At the PBEsol level, L12 TiAl3 (Pm-3m) (-2% uniaxial strain along [110]) (remark: without LO-TO splitting) shows a highest phonon wavenumber at q = 0 (without LO–TO splitting) of 369 cm^-1.
At the PBEsol level, perovskite-type Mn4C (Pm-3m) (remark: doubtful; without LO-TO splitting) shows a highest phonon wavenumber at q = 0 (without LO–TO splitting) of 795 cm^-1.
At the PBEsol level, HfTi2N (Cmmm) (remark: without LO-TO splitting) shows a highest phonon wavenumber at q = 0 (without LO–TO splitting) of 664 cm^-1.
According to MACE-MPA-0 (machine-learned potential), Cu2BiInSe4 (I-42m) (remark: without LO-TO splitting) has a highest phonon wavenumber at q = 0 (without LO–TO splitting) of 178 cm^-1.
According to PET-OMat-S+D3(BJ) (machine-learned potential), zirconium silicon sulfide (P4/nmm) ((110) biaxial strain, ε = -3%) (remark: without LO-TO splitting) has a highest phonon wavenumber at q = 0 (without LO–TO splitting) of 432 cm^-1. Measurements on unstrained ZrSiS (tetragonal PbFCl-type, P4/nmm) find a highest zone-centre phonon of 347 cm⁻¹ (single crystal, 300 K, Raman spectroscopy).
According to PET-OMat-S+D3(BJ) (machine-learned potential), C10H8Br2Fe (P2_1) (at 3 GPa) (remark: without LO-TO splitting) has a highest phonon wavenumber at q = 0 (without LO–TO splitting) of 3226 cm^-1. Experimentally, C10H8Br2Fe (P21) at ambient pressure has a highest zone-centre phonon of 3110 cm⁻¹ (powder, 295 K, FTIR in KBr pellet).
At the GFN1-xTB (tight binding) level, ScTi5N6 (C2/m) (remark: without LO-TO splitting) shows a highest phonon wavenumber at q = 0 (without LO–TO splitting) of 396 cm^-1.
At the MACE-MPA-0 (machine-learned potential) level, La2Ir4Si4ON (P4/mmm) (remark: without LO-TO splitting) shows a highest phonon wavenumber at q = 0 (without LO–TO splitting) of 889 cm^-1.
At the PET-MAD-S 1.6 (machine-learned potential) level, GaBi3Se2Te4 (Imm2) (remark: without LO-TO splitting) shows a highest phonon wavenumber at q = 0 (without LO–TO splitting) of 150 cm^-1.
According to SevenNet-0 (machine-learned potential), MgRhCo2C (P4/mmm) (remark: without LO-TO splitting) has a highest phonon wavenumber at q = 0 (without LO–TO splitting) of 529 cm^-1.
At the MACE-MPA-0 (machine-learned potential) level, Sc3HfAg4 (P4/mmm) (remark: without LO-TO splitting) shows a highest phonon wavenumber at q = 0 (without LO–TO splitting) of 175 cm^-1.
According to r2SCAN, ScFe3B2 (P6/mmm) (remark: doubtful; without LO-TO splitting) has a highest phonon wavenumber at q = 0 (without LO–TO splitting) of 667 cm^-1.